Computed values

Task: estimate the SOGGA11 result for AlSbO4 (aluminum antimonate) [Cmmm, orthorhombic].
Answer: volume 10.5 Å³/atom

Task: estimate the rVV10 result for TaMo3S4Se2Te2 [P3m1].
Answer: theoretical band gap 0.00 eV

Q: What does r²SCAN give for HfZr2PbO8 [I-42m] (at 5 GPa)?
A: The change in volume is -2.570 %.

Q: What does AM05 give for MgCdSSe [Pmm2, orthorhombic]?
A: The volume is 25.5 Å³/atom.

Q: What does PBEsol give for Ca2Pd2Mg [Immm, orthorhombic]?
A: The formation energy is -0.63 eV/atom.

Q: What does LDA (VWN) give for AlSnCu [Ima2, orthorhombic]?
A: The density of states within about 0.4 eV of the Fermi level is 0.335 states/eV per atom.

Q: What does HSE06 give for CdBe4S4Se [I-4m2, tetragonal] (remark: doubtful)?
A: The electron effective mass is 0.39 m_e.

Q: What does PBEsol give for MgCr2SnO6 [R3, rhombohedral] (lattice parameters set to MnCr2SnO6 values)?
A: The magnetic moment is 0.60 μB/atom.

Task: estimate the r²SCAN result for SrGeSe2 [Cm, monoclinic].
Answer: volume 28.7 Å³/atom

Task: estimate the r²SCAN result for MgLaNO [P4/mmm, tetragonal].
Answer: density 5.239 g/cm³, mean distance to the nearest neighbour 2.336 Å, lattice constant a 3.620 Å, lattice constant c 4.672 Å and mean distance from the La site to its 6 nearest neighbours 2.485 Å

Q: What does r2SCAN+rVV10 give for Ti2Cr2CN [Imma, orthorhombic]?
A: The volume is 10.5 Å³/atom.

Q: What does TASK give for NaBaAgSnTe3S [P1, triclinic]?
A: The electron effective mass is 0.60 m_e.

Q: What does PBEsol give for Sr3S2Se [P-3m1, trigonal]?
A: The static dielectric constant is 11.5.

Q: What does LDA give for PbSn5S6 [C2/m, monoclinic] (remark: doubtful: it includes the strain energy of another functional's geometry)?
A: The formation energy is -0.54 eV/atom.

Q: What does GW (G0W0 from HSE06) give for In3AlO6 [P-6m2] (+0.8% uniaxial strain along [11-20])?
A: The theoretical band gap is 3.33 eV.

Task: estimate the PET-OMAD-S (machine-learned potential) result for chalcopyrite CuAlS2 [I-42d] (-1.5% biaxial strain in the (110) plane) (remark: without LO-TO splitting).
Answer: highest zone-center phonon 440 cm-1
As measured, unstrained CuAlS2 (I-42d) has a highest zone-centre phonon of 446 cm⁻¹ (single crystal, 300 K, Raman scattering).

Q: What does PET-OMAD-S (machine-learned potential) give for Cu3In [Pm-3m, cubic]?
A: The shear modulus (Hill average) is 39.24 GPa, the Young's modulus (Hill average) is 105.8 GPa, the elastic constant C11 is 141.3 GPa, the elastic constant C12 is 103.8 GPa, the elastic constant C44 is 63.95 GPa and the Poisson's ratio (Hill average) is 0.348.

Task: estimate the r²SCAN result for SrMgCdN2 [I4mm, tetragonal] (lattice parameters set to SrMgZnN2 values).
Answer: mean distance to the nearest neighbour 2.024 Å and mean distance from the Cd site to its 2 nearest neighbours 1.959 Å

Task: estimate the OFR2 result for Pb2Zn2STe3 [Pm, monoclinic] (remark: doubtful: it includes the strain energy of another functional's geometry).
Answer: formation energy -0.43 eV/atom

Task: estimate the r²SCAN result for ZnCd4S3Te2 [P1].
Answer: mean distance from Cd to its 4 nearest neighbours 2.674 Å

Task: estimate the HSE06 result for NbNi4Ga [C2/m, monoclinic] (-2% equibiaxial strain in (010)) (remark: doubtful: it relaxed to a cell whose proportions differ from the given one's by over 8%).
Answer: volume 12.1 Å³/atom

Q: What does PBEsol give for YAgS2 [P2/m, monoclinic]?
A: The volume is 22.3 Å³/atom.

Task: estimate the PBEsol result for Na2Li2CaP2 [R-3m, rhombohedral] (under uniaxial strain of -2.4% in the [1-100] direction, other dimensions fixed).
Answer: lowest optical phonon at the zone centre (negative if imaginary) 135.1 cm⁻¹

Q: What does LDA give for CsCaLaI6 [P312] (remark: doubtful: it relaxed to a cell whose proportions differ from the given one's by over 8%)?
A: The elastic constant C13 is 9.00 GPa, the elastic constant C33 is 16.04 GPa, the elastic constant C44 is 3.58 GPa, the Poisson's ratio (Hill average) is 0.386, the longitudinal speed of sound in a polycrystal is 2.089 km/s and the transverse speed of sound in a polycrystal is 0.902 km/s.